{"compound": "MgCu2O3", "space_group": "Pmmn", "system": "Cr substituting for Cu, 1 in 16", "method": "DFT-HSE06", "largest spin moment on one atom [μB]": 2.591}
{"compound": "orthorhombic neodymium scandium oxide (NdScO3)", "space_group": "Pnma", "lab value": "ordered moment = 2.07 μB (for Nd, 0.5 K, powder neutron diffraction)", "method": "DFT-r2SCAN", "largest spin moment on one atom [μB]": 2.670}
{"compound": "orthorhombic TlMo2O2Cl7", "space_group": "Pmmn", "method": "r2SCAN+rVV10", "largest spin moment on one atom [μB]": 0.855}
{"compound": "hexagonal HCoOCl", "space_group": "P63mc", "method": "DFT-r2SCAN", "largest spin moment on one atom [μB]": 2.636}
{"compound": "tetragonal FrMnSb", "space_group": "P4/nmm", "method": "GAM", "largest spin moment on one atom [μB]": 4.206}
{"compound": "orthorhombic Mn3ZnF8", "space_group": "C222", "method": "r2SCAN+rVV10", "remark": "not the ground state", "largest spin moment on one atom [μB]": 4.441}
{"compound": "ErVO4", "space_group": "I41/a", "system": "(001) surface, 11.0 Å film", "method": "DFT-HSE06", "largest spin moment on one atom [μB]": 2.960}
{"compound": "cubic CaMnF6(001) slab", "space_group": "Fm-3m", "system": "12.1 Å thick film", "method": "DFT-r2SCAN", "largest spin moment on one atom [μB]": 2.753}
{"compound": "orthorhombic zinc silicon nitride", "space_group": "Pna21", "system": "substitutional Ru on the Zn site, doped with 25% ruthenium", "method": "DFT-r2SCAN", "remark": "doubtful: differences from other cells or methods may come from unequal k-meshes, smearings or other settings", "largest spin moment on one atom [μB]": 1.288}
{"compound": "rhombohedral NaAl23N24", "space_group": "R3", "method": "optB88-vdW", "largest spin moment on one atom [μB]": 0.331}
{"compound": "tetragonal EuZn2Sn2(100) slab", "space_group": "P4/nmm", "system": "4.5 Å thick film", "method": "DFT-PBEsol", "largest spin moment on one atom [μB]": 6.829}
{"compound": "argutite (germanium oxide)", "system": "substitutional Rh on the Ge site, 1 in every 8 substituted", "method": "DFT (LDA)", "remark": "doubtful: differences from other cells or methods may come from unequal k-meshes, smearings or other settings", "largest spin moment on one atom [μB]": 0.523}
{"compound": "GdSnO", "space_group": "P4/nmm", "system": "neutral O vacancy, 24-atom cell", "method": "HISS", "largest spin moment on one atom [μB]": 6.968}
{"compound": "trigonal PbRuTeO6(11-20) slab", "space_group": "P312", "system": "7.9 Å thick film", "method": "DFT-r2SCAN", "largest spin moment on one atom [μB]": 1.220}
{"compound": "cubic Rb3CrH6", "space_group": "Fm-3m", "method": "HLE17", "largest spin moment on one atom [μB]": 3.245}
{"compound": "metacinnabar (mercury(II) sulfide)", "system": "substitutional Pb on the Hg site, doped with 3.7% lead", "method": "DFT-HSE06", "largest spin moment on one atom [μB]": 0.000}